{"formula": "alpha-As2Te3", "sg": "C2/m", "expt.": "bulk modulus = 24 GPa (powder, high-pressure X-ray diffraction)", "xc": "revTPSS, Reuss's bound, as under hydrostatic pressure", "bulk modulus B [GPa]": 21}